When ordered Mg0.5Zn0.5O (space group R-3m) ((0001) biaxial strain, ε_∥ = +2%, ε_⊥ = 0) is calculated with HSE06@PBE, the calculated direct gap E_g,dir is 4.163 eV. Experiment gives Mg0.5Zn0.5O (alloy, P63mc) a band gap of 4.5 eV (film).
When an ultrathin sheet of ordered GeS1.5Se0.5 is calculated with GGA-PBEsol (remark: doubtful: the gap is so narrow that the bands may be crossed or inverted), the calculated direct gap E_g,dir is 0.255 eV.
When ordered In0.5Ga0.5N (space group P3m1) is calculated with BLYP (remark: doubtful: the gap is so narrow that the bands may be crossed or inverted), the calculated direct gap E_g,dir is 0.041 eV. Experiment gives In0.5Ga0.5N (alloy, wurtzite, P63mc) a band gap of 1.75 eV (film, 295 K, optical absorption).
When YSc3O6 (space group R3) (+0.8% uniaxial strain along [0001]) is calculated with GGA-PBE, the calculated direct gap E_g,dir is 4.357 eV.
When 1T-hafnium diselenide (at 2 gigapascals) is calculated with B3LYP, the calculated direct gap E_g,dir is 2.558 eV. In the lab, HfSe2 (1T, P-3m1) at ambient pressure shows a smallest direct gap of 2.02 eV (reflectivity).
We ran r2SCANh on ordered Hf0.5Zr0.5O2 (space group R-3m) and found that its calculated direct gap E_g,dir is 5.104 eV.
We ran GGA-PBEsol on PbZr3O4F6 (space group Fm-3m) and found that its calculated direct gap E_g,dir is 3.469 eV.
We ran PBE0@PBE on B4 zinc oxide (+1% [11-20] uniaxial strain) and found that its calculated direct gap E_g,dir is 3.268 eV. As measured, unstrained ZnO (P63mc) has a band gap of 3.37 eV (300 K).
When ordered Sc0.625Al0.375N (space group R-3m) (at 8 gigapascals) is calculated with r2SCAN+rVV10, the calculated direct gap E_g,dir is 1.899 eV.
When Na3SbS4 (space group I-43m) (+6.75% shear strain between [001] and [110]) is calculated with LDA, the calculated direct gap E_g,dir is 1.633 eV.
When ordered In0.25Al0.75N (space group P3m1) (ε = -3.6% along [0001], all other strain components zero) is calculated with GGA-PBEsol, the calculated direct gap E_g,dir is 1.655 eV.
When ordered CdS0.5Se0.5 (space group P3m1) ((0001) biaxial strain, ε = -4.5%) is calculated with HSE06@PBE, the calculated direct gap E_g,dir is 1.405 eV.
When rock-salt PbTe (space group Fm-3m) is calculated with PBE0, the calculated direct gap E_g,dir is 1.637 eV. In experiments on PbTe (Fm-3m), the smallest direct gap is 0.32 eV (rocksalt, 300 K).
When ordered Ge0.5Si2.5N4 (space group Pm) ((001) biaxial strain, ε = -1.2%) is calculated with HSE06@PBE, the calculated direct gap E_g,dir is 5.691 eV.
We ran HSEsol on ordered Sn0.25Ge0.25Si0.5O2 (space group Cmmm) and found that its calculated direct gap E_g,dir is 4.024 eV.
When tetragonal lanthanum oxychloride (space group P4/nmm) is calculated with HSE, the calculated direct gap E_g,dir is 5.732 eV.
When KScTi2O6 (space group P4/mmm) is calculated with GGA-PBEsol, the calculated direct gap E_g,dir is 1.831 eV.
When SiC7 (space group P-43m) ((001) biaxial strain, ε = -1%) is calculated with LDA, the calculated direct gap E_g,dir is 3.082 eV.
We ran LDA on TaMo2ReS8 (space group Pmm2) ((010) biaxial strain, ε_∥ = +2%, ε_⊥ = 0) and found that its calculated direct gap E_g,dir is 1.154 eV.
We ran HSE06@PBE on KNaSe (space group F-43m) and found that its calculated direct gap E_g,dir is 2.888 eV.
We ran HSE06@PBE on ordered Sn0.5Ge0.5Si2N4 (space group R3m) and found that its calculated direct gap E_g,dir is 3.503 eV.
When NaCl-type barium sulfide ((001) biaxial strain, ε = +1%) is calculated with GW (G₀W₀@LDA), the calculated direct gap E_g,dir is 3.731 eV. Measurements on unstrained BaS (NaCl structure, Fm-3m) find a smallest direct gap of 3.94 eV (2 K, at X).
We ran GGA-PBE on Ta2O5 (tantalum pentoxide) (space group Cmmm) and found that its calculated direct gap E_g,dir is 2.824 eV. As measured, Ta2O5 (Amm2) has a band gap of 4.0 eV (powder, diffuse reflectance).
When Rb2ScAgBr6 (space group Fm-3m) ((111) biaxial strain, ε = +3%) is calculated with HSE, the calculated direct gap E_g,dir is 4.252 eV.
When GaAlBN3 (space group P3m1) is calculated with r²SCAN, the calculated direct gap E_g,dir is 3.815 eV.
When ZnTe (space group P63mc) is calculated with TPSS, the calculated direct gap E_g,dir is 1.590 eV. In the lab, ZnTe (cubic, F-43m) shows a band gap of 2.26 eV (300 K).
We ran PBE0@PBE on ordered GaP0.5As0.5 (space group P3m1) and found that its calculated direct gap E_g,dir is 2.297 eV. Experimentally, GaP0.5As0.5 (alloy, F-43m) has a smallest direct gap of 2.04 eV (polycrystal, 1e+17 carriers per cm³, 300 K, electroreflectance).
We ran GW (G₀W₀@PBE) on ordered AlSb0.25As0.75 (space group P-43m) ((001) biaxial strain, ε = +1.5%) and found that its calculated direct gap E_g,dir is 1.157 eV.
We ran HSEsol on anatase (titanium dioxide) ((100) biaxial strain, ε_∥ = -3%, ε_⊥ = 0) and found that its calculated direct gap E_g,dir is 4.058 eV. Measurements on unstrained TiO2 (anatase, I41/amd) find a smallest direct gap of 3.5 eV.
We ran HSE06@PBE on Mo4SeTe7 (space group P3m1) (-1% uniaxial strain along [1-100]) and found that its calculated direct gap E_g,dir is 1.146 eV.
When ScAl2BN4 (space group Pm) (constrained to the GaAl2BN4 lattice) is calculated with GGA-PBE, the calculated direct gap E_g,dir is 3.410 eV.
We ran vdW-DF on AuCuIn2O4 (space group C2/m) (-0.8% [100] uniaxial strain) and found that its calculated direct gap E_g,dir is 0.484 eV.